How well do first-principles methods describe Ca3HfSi2O9 (P21/c)?

### Volume
| source | value | notes |
|---|---|---|
| lab | 12.97 Å³/atom | diffraction |
| r²SCAN | 12.96 Å³/atom | calculated |